Task: estimate the SevenNet-0 (machine-learned potential) result for RbKAlF5 [Pmmm] (+4.5% shear strain between [010] and [100]).
Answer: strain energy per atom 1.134 meV/atom and shearing stress (τ) 0.461 GPa

Q: What does DFT-PBEsol give for Mg₃Al₃Sb₃SO₂ [Cm] (on the lattice of Cd3Al3Sb3SO2)?
A: The wavenumber of the lowest-lying optical phonon at the Brillouin zone centre (negative if imaginary) is -34.82 1/cm.

Task: estimate the DFT-PBEsol result for CaCu₂SiSe₂Te₂ [C2] (remark: doubtful: it relaxed to a cell whose proportions differ from the given one's by over 8%).
Answer: average volume per atom 23.7 Å3/atom

Task: estimate the DFT-PBEsol result for CuAu-I ordered InGaAs₂ (+3% uniaxial strain along [001], other dimensions held).
Answer: strain energy per atom 6.258 meV/atom and σ_uniaxial (tensile > 0) 2.688 GPa

Task: estimate the hybrid DFT (HSE06) result for Sc2InGa3N6 [Pm].
Answer: calculated band gap 1.64 eV

Task: estimate the hybrid DFT (HSE06) result for YOs₂GeAs [I4mm].
Answer: formation enthalpy -0.56 eV atom⁻¹

Q: What does mBJ give for half-Heusler ScPtSb?
A: The calculated band gap is 0.76 eV.

Task: estimate the optB86b-vdW result for PbGe3 [R3m].
Answer: density of states within about 0.2 eV of the Fermi energy 0.159 states/eV per atom

Task: estimate the hybrid DFT (HSE06) result for Sn₂HfGeN₄ [Cm].
Answer: calculated E_g^dir 2.276 eV

Q: What does DFT-PBEsol give for Zr₃TaV₄Ge₄ [I4mm]?
A: The wavenumber of the lowest-lying optical phonon at the Brillouin zone centre (negative if imaginary) is 100.3 1/cm.

Q: What does DFT-PBEsol give for CdSnPAs [I2₁2₁2₁] (+1% biaxial strain in the (100) plane)?
A: The wavenumber of the lowest-lying optical phonon at the Brillouin zone centre (negative if imaginary) is 48.75 1/cm.

Q: What does PET-OMat-S (machine-learned potential) give for Ta₃Ti₃Ge₂Si [P6̄2m] (remark: without LO-TO splitting)?
A: The highest optical phonon frequency at Γ is 475 1/cm.

Q: What does DFT-PBEsol give for Hf₂Mn₃Ir [R3̄m] (-3% biaxial strain in the (11-20) plane) (remark: not the ground state; doubtful)?
A: The average volume per atom is 14.0 Å3/atom.

Q: What does DFT (r2SCAN) give for CoGa₂ [P4/mmm]?
A: The formation enthalpy is -0.22 eV atom⁻¹.

Task: estimate the hybrid DFT (HSE06) result for LiVN₂ [I4̄2d].
Answer: wavenumber of the lowest-lying optical phonon at the Brillouin zone centre (negative if imaginary) 282.1 1/cm

Task: estimate the hybrid DFT (HSE06) result for CdZnSSe [R3m] (-1.5% uniaxial strain along [0001]).
Answer: calculated band gap 1.72 eV
In the lab, Cd0.5Zn0.5S0.5Se0.5 (wurtzite, P63mc) shows a band gap of 2.45 eV (film, 300 K, optical transmission).

Q: What does DFT (r2SCAN) give for Mg₃Ga₂O₆ [R3m]?
A: The D_calc is 4.218 g/cc, the ⟨d_NN⟩ is 1.950 Å, the a-axis lattice constant is 3.216 Å, the lattice parameter c is 40.67 Å and the average distance from the Ga site to the atoms in its nearest-neighbour shell is 2.002 Å.

Q: What does AM05 give for Pb₃Ge₁₁ [R3m] (on the lattice of Sn3Ge11)?
A: The calculated band gap is 0.00 eV.

Task: estimate the hybrid DFT (HSE06) result for Ag₂HgSnSe₂S₂ [C2].
Answer: effective mass of electrons 0.09 m0

Task: estimate the N12 result for Sr2Zn2In2GaSn3 [C2].
Answer: average volume per atom 25.3 Å3/atom

Q: What does DFT (r2SCAN) give for Ti₅CrSe₆ [P3̄1m] (remark: doubtful: it relaxed to a cell whose proportions differ from the given one's by over 8%)?
A: The average volume per atom is 18.3 Å3/atom.

Q: What does DFT (r2SCAN) give for InGeI₂Br [Cm]?
A: The formation enthalpy is -0.59 eV atom⁻¹.

Task: estimate the evGW0@r2SCAN result for GaAl₄Sb₅ [I4̄].
Answer: calculated band gap 1.64 eV
In the lab, Al0.8Ga0.2Sb (alloy, F-43m) shows a band gap of 1.49 eV (300 K, cast ingot, p-type 8.6e17 to 2.8e18 cm-3, optical).

Task: estimate the DFT-PBEsol result for BaZnGe [P6₃/mmc] (+0.8% biaxial strain in the (0001) plane).
Answer: wavenumber of the lowest-lying optical phonon at the Brillouin zone centre (negative if imaginary) 64.30 1/cm